- F4 Li1 Na3 [R3̄m]: r²SCAN calculated band gap Eg 7.63 eV
- In1 Na3 S4 Si1 [P2₁]: r2SCAN with independent particles and HSE06's gap, where absorption reaches 1 per μm (remark: by direct transitions alone, 0.08 eV above the indirect gap) photon energy at α = 1 × 10⁴ cm⁻¹ 3.10 eV
- lanthanum metal (La) [R3̄m]: LDA cell volume per atom 32.1 Å³/atom [measured: La (Fm-3m): volume 37.30 Å³/atom (diffraction)]
- delta-yttrium(II) hydride [Fm3̄m]: r²SCAN maximum zone-center phonon frequency without the nonanalytic correction 1131 cm-1, min. optical phonon freq. 924 cm-1, frequency ω for in-phase motion of hydrogen and its periodic copies 1028 cm-1
- N1 O1 Sn1 Th2 [I4̄m2]: r²SCAN lowest principal value of ρe-ph at 300 K from the r2SCAN functional 30.43 μΩ-cm, resistivity anisotropy ρ_max/ρ_min (r2SCAN) 78.87, phonon contribution to the resistivity at 77 K (Ziman formula, r2SCAN meta-GGA) 10.57 μΩ-cm, r2SCAN relative temperature coefficient of the electron-phonon resistivity, d(ln ρ)/dT, at 300 K 0.34 % per K, Drude momentum relaxation time at T = 300 K calculated with r²SCAN 6.8 fs, unscreened plasma frequency ωp from the r²SCAN functional 4.00 eV
- Ba1 Li1 Sn2 [Cmcm]: r²SCAN calculated density 5.38 g/cm³, formation energy ΔEcp relative to the most competing phases 25 meV atom⁻¹, cohesion energy 3.17 eV atom⁻¹, DOS at the Fermi level 0.41 per eV per atom
- η-molybdenum monocarbide [P6₃/mmc]: r²SCAN cell volume per atom 10.3 Å³/atom
- Ag1 Bi1 Na2 [Cmcm]: HSE calculated band gap Eg 0.82 eV
- ErInTe2 [R-3m]: r²SCAN (remark: 4f moments left out) net magnetization 0.00 Bohr magnetons per atom
- MgTcB4 [Pmmm]: r²SCAN formation energy -0.26 eV atom⁻¹
- PtRhTe2 [R3m]: r2SCAN+rVV10 net magnetization 0.00 Bohr magnetons per atom
- aluminium arsenide (AlAs): r2SCAN+rVV10 cell volume per atom 22.7 Å³/atom [measured: volume 22.67 Å³/atom (diffraction)]